Calculated properties

Formula & Space group & Case & Functional & Remark & Least direct gap by G0W0 from r2SCAN [eV] & Excess of the least direct gap over the band gap by G0W0 from r2SCAN [eV] & lab value \\
\hline
Bi3NbO7 & C2221 & start: r²SCAN & G₀W₀@r2SCAN & - & 3.28 & 0.07 & - \\
C40 CrSi2 & P6222 & start: r²SCAN & G₀W₀@r2SCAN & - & 0.77 & 0.23 & smallest direct gap = 0.67 eV (optical absorption) \\
tetragonal Zn2GeSe4 & I-42m & start: r²SCAN & G₀W₀@r2SCAN & - & 2.86 & 0.00 & - \\
trigonal AlSiCN & P3m1 & start: r²SCAN & G₀W₀@r2SCAN & - & 5.87 & 0.94 & - \\
orthorhombic SbAsSe3 & Pnma & start: r²SCAN & G₀W₀@r2SCAN & - & 1.03 & 0.05 & - \\
orthorhombic PdCa3As2 & Pnma & start: r²SCAN & G₀W₀@r2SCAN & - & 0.73 & 0.01 & - \\
orthorhombic GaYBa2Te5 & Cmc21 & start: r²SCAN & G₀W₀@r2SCAN & - & 1.48 & 0.00 & band gap = 1.08 eV (powder, diffuse reflectance) \\
Ba3SiO & Pnma & start: r²SCAN & G₀W₀@r2SCAN & - & 0.79 & 0.00 & - \\
monoclinic Ca2Rb2O3 & P21/c & start: r²SCAN & G₀W₀@r2SCAN & - & 4.70 & 0.05 & - \\
hexagonal Ca3SbBO3 & P63/mmc & start: r²SCAN & G₀W₀@r2SCAN & - & 3.84 & 0.20 & - \\
orthorhombic HfCaO3 & Pnma & start: r²SCAN & G₀W₀@r2SCAN & - & 6.88 & 0.00 & - \\
rhombohedral Zr7Sr2O16 & R-3 & start: r²SCAN & G₀W₀@r2SCAN & - & 6.27 & 0.14 & - \\
orthorhombic SnHfO4 & Cmmm & start: r²SCAN & G₀W₀@r2SCAN & - & 4.65 & 0.00 & - \\
cation-ordered orthorhombic TiZnN2 & - & start: r²SCAN & G₀W₀@r2SCAN & - & 4.03 & 0.42 & - \\
tetragonal GeS2 & I-42d & start: r²SCAN & G₀W₀@r2SCAN & - & 4.27 & 0.04 & - \\
cubic ordered In0.25Al0.75As & P-43m & start: r²SCAN & G₀W₀@r2SCAN & - & 2.47 & 0.03 & - \\
cubic ordered Mg0.25Cd0.75O & P-43m & start: r²SCAN & G₀W₀@r2SCAN & - & 1.96 & 0.00 & - \\
tetragonal TiMg2O4 & - & start: r²SCAN & G₀W₀@r2SCAN & - & 6.09 & 0.00 & - \\
double perovskite NbInBa2O6 & - & start: r²SCAN & G₀W₀@r2SCAN & - & 5.62 & 0.06 & - \\
Mg5ZnN4 & Pmmn & start: r²SCAN & G₀W₀@r2SCAN & - & 2.55 & 0.11 & - \\
ZrW2O8 & P213 & start: r²SCAN & G₀W₀@r2SCAN & - & 6.17 & 0.08 & band gap = 4.0 eV (powder) \\
hexagonal Ga2S3 & P61 & start: r²SCAN & G₀W₀@r2SCAN & - & 3.37 & 0.00 & Ga2S3 (Cc): band gap = 2.8 eV \\
monoclinic Cs2SiB4O9 & C2 & start: r²SCAN & G₀W₀@r2SCAN & - & 8.02 & 0.00 & - \\
orthorhombic Cs2S3 & Cmc21 & start: r²SCAN & G₀W₀@r2SCAN & - & 3.44 & 0.05 & - \\
cubic Ti2Sc2O7 & Fd-3m & start: r²SCAN & G₀W₀@r2SCAN & - & 4.19 & 0.04 & - \\
Mg2Cd3S5 & I-4m2 & start: r²SCAN & G₀W₀@r2SCAN & - & 3.36 & 0.00 & - \\
orthorhombic Dy2BaO4 & Pnma & - & G₀W₀@r2SCAN & 4f levels left out & 5.41 & 0.00 & - \\
Y6MoO12 & R-3 & start: r²SCAN & G₀W₀@r2SCAN & - & 4.36 & 0.06 & - \\
NaPH2 & C2/c & start: r²SCAN & G₀W₀@r2SCAN & - & 4.27 & 0.12 & - \\
monoclinic ZnMg2S3 & Cc & start: r²SCAN & G₀W₀@r2SCAN & - & 4.85 & 0.00 & - \\
tetragonal SnHgRb2Te4 & I-42m & start: r²SCAN & G₀W₀@r2SCAN & - & 1.89 & 0.27 & - \\
tetragonal Be2SrN2 & I4/mcm & start: r²SCAN & G₀W₀@r2SCAN & - & 3.72 & 0.15 & - \\